Computed values

| compound | space group | system | method | remark | result | observed |
|---|---|---|---|---|---|---|
| Re2MoTi | P4/mmm, no. 123 | - | r²SCAN | - | ratio of the second-largest to the largest principal plasma energy 1; total solar absorptance of a smooth, flat surface 37 %; daylight transmittance at a film thickness of 10 nm 15 %; plasmonic FOM (−Re ε/Im ε) at 633 nm 0.00; reflectivity R(λ = 633 nm) 61 %; absolute reflectance anisotropy between polarizations at 633 nm 3 points | - |
| Mg3MnO4 | Cmmm | temperature: 300 | Boltzmann equation in PET-OMat, on a structure that the potential relaxed and DFT didn't | - | mean lattice thermal conductivity κL at 300 K (BTE, machine learning potential) 16.60 W m⁻¹ K⁻¹; MLIP-BTE lattice thermal conductivity κL in the best-conducting direction at 300 K 18.09 W m⁻¹ K⁻¹; lowest directional lattice thermal conductivity at 300 K from the Boltzmann transport equation with a machine-learning interatomic potential 15.02 W m⁻¹ K⁻¹; lattice thermal conductivity anisotropy ratio κ_max/κ_min at 300 K (BTE, machine-learned potential) 1.20; isotopically pure mean κL at 300 K (MLIP, BTE) 17.03 W m⁻¹ K⁻¹; mean frequency-normalised phonon linewidth at 300 K from MLIP-based Boltzmann transport 1.60 % | - |
| Ca2CdSb2 | Cmc21 | temperature: 300 | r²SCAN+rVV10 | - | lattice thermal conductivity along the c axis at 300 K (BTE, r2SCAN) 0.61 W m⁻¹ K⁻¹ | - |
| SnZn2GeAs4 | I-4, no. 82 | - | HSE | - | calculated band gap 0.88 eV | - |
| Co3B4 | P-4m2, no. 115 | - | r²SCAN | - | cell volume per atom 7.6 A^3/atom | - |
| V2Ta3SiC | Fd-3m, no. 227 | - | GGA-PBEsol | - | cell volume per atom 13.7 A^3/atom | - |
| In4Se3S | P6_3mc, no. 186 | - | phonons at Γ and the response to a field (r²SCAN+rVV10) | - | low-frequency dielectric constant used as input to AMSET 9.4; effective polar phonon frequency in energy units 29 meV | - |
| TaTiN2 | P6_3/mmc, no. 194 | - | G0W0 from r²SCAN | - | hot-electron lifetime at 2 eV (G0W0) 1.9 fs; electron λ_inel (2 eV, G₀W₀) 0.5 nm; electron λ_inel (5 eV, G₀W₀) 0.4 nm; G0W0 hole lifetime at 2 eV 6.6 fs; G0W0 hole inelastic mean free path at 2 eV 3.1 nm | - |
| Mg2GeO4 | Fd-3m | temperature: 300 | r²SCAN | - | lattice thermal conductivity along the c axis at 300 K (BTE, r2SCAN) 34.13 W m⁻¹ K⁻¹; ratio of lattice thermal conductivity to coefficient of linear thermal expansion at 300 K (r2SCAN) 5.04 MW/m | - |
| In2SnSe3 | P-3m1 | - | r²SCAN+rVV10 | - | calculated density 6.36 g/cc; signed distance to the hull of all other phases (positive above) 95 meV/atom; crystal binding energy relative to isolated atoms 3.31 eV/atom; DOS at EF 0.39 per eV per atom | - |
| NbTiHf2N4(01-15) surface | R-3m, no. 166 | - | r²SCAN | - | work function 2.86 eV | - |
| CuTmO2 | R-3m, no. 166 | - | HSE | 4f levels left out | calculated band gap 3.97 eV | - |
| CuBS2 | Pmc2_1, no. 26 | - | DD-r²SCANH with spin-orbit coupling | - | calculated band gap 2.38 eV | CuBS2 (I-42d): optical gap 3.61 eV (at an unstated temperature, by diffuse reflectance, on a powder) |
| Mg2Cu3Zn | R-3m | spin-orbit: if heavy | phonons alone in r²SCAN, at 300 K | - | intrinsic (phonon-limited) resistivity ρe-ph at T = 300 K (r²SCAN plus SOC correction, if any) 4.85 μΩ-cm; electron λ_mfp (300 K, r2SCAN, any SOC correction applied) 19.5 nm | - |
| Bi4Cd | P2_1/c, no. 14 | - | r²SCAN+rVV10 | - | calculated density 8.91 g/cc; crystal binding energy relative to isolated atoms 2.21 eV/atom; DOS at EF 0.13 per eV per atom | - |
| Ni(BrO3)2 | P21/c | temperature: 300 | HSE | - | Γ_4ph/Γ_total of heat-carrying modes (300 K, BTE, HSE06) 17.0 %; phonon mean free path at which the normalized cumulative κL reaches 0.5 (BTE with HSE06, T = 300 K) 16.6 nm | - |
| ZrBr2 | P6_3/mmc, no. 194 | - | HSE06+D3 | - | E_form -1.49 eV/atom | ZrBr2 (phase not stated): formation enthalpy -96.7 kcal/mol, or -1.4 eV/atom (298 K) |
| Zn2BeNi3 | P4/mmm, no. 123 | - | r²SCAN | - | E_form -0.32 eV/atom | - |
| VNaO3(11-26) surface | R-3, no. 148 | - | r²SCAN+rVV10 | - | surface energy γ 0.63 J/m² | - |
| MoWSe4 | Pmma, no. 51 | - | a fit to the RPA's screening (on r²SCAN's bands) | - | inverse screening radius 1.34 Å⁻¹ | - |
| Sb2S3(0001) surface | R-3m, no. 166 | - | r²SCAN+rVV10 | - | surface energy γ 0.15 J/m² | - |
| Al3AgSb2Te2 | Pmc2_1, no. 26 | - | r²SCAN+rVV10 | - | bulk modulus 53 GPa | - |
| BiGa4Sb3 | I-42m, no. 121 | - | r²SCAN, with independent particles | - | film extinction coefficient at 365 nm 2.36; thin-film refractive index (n) at λ = 365 nm 4.06 | - |
| TaTi6FeO16 | C2/m, no. 12 | - | r²SCAN+U | - | E_form -3.11 eV/atom | - |
| HfTeS(20-1) surface | P2/m, no. 10 | - | r²SCAN+rVV10 | - | work function 4.94 eV | - |
| ZrSrN2 | R-3m, no. 166 | temperature: 300 | derived from AMSET without the carriers' screening of phonons (r²SCAN's bands fitted to HSE06's, with spin-orbit coupling), and from the phonons' Boltzmann equation (r²SCAN) | - | peak dimensionless figure of merit for electron carriers at 300 K with the calculated phonon thermal conductivity κph 0.09 | - |
| In5S7 | C2/m, no. 12 | - | r²SCAN | - | calculated density 4.83 g/cc; signed distance to the hull of all other phases (positive above) 84 meV/atom; crystal binding energy relative to isolated atoms 3.40 eV/atom; DOS at EF 0.09 per eV per atom | - |
| PaCsO3 | R-3, no. 148 | - | HSE | - | calculated Eg^dir 5.57 eV; calculated energy gap including spin-orbit interaction 5.26 eV; calculated density 6.23 g/cc; signed distance to the hull of all other phases (positive above) 18 meV/atom | - |
| AcN | P6_3mc, no. 186 | - | r²SCAN | without LO-TO splitting | top zone-centre optical mode 389 1/cm | - |
| Sc7Ge2N10 | P-3m1, no. 164 | - | r²SCAN | - | modulus of elasticity in shear 97 GPa; E-modulus 237 GPa | - |
| BaLiP | P6_3/mmc, no. 194 | - | HSE06 with spin-orbit coupling where it matters, over all directions | - | electron effective mass 0.43 m_0 | - |
| NiCoGe4(100) surface | P4/mmm, no. 123 | NM calculation | r²SCAN | - | surface energy γ 1.06 J/m² | - |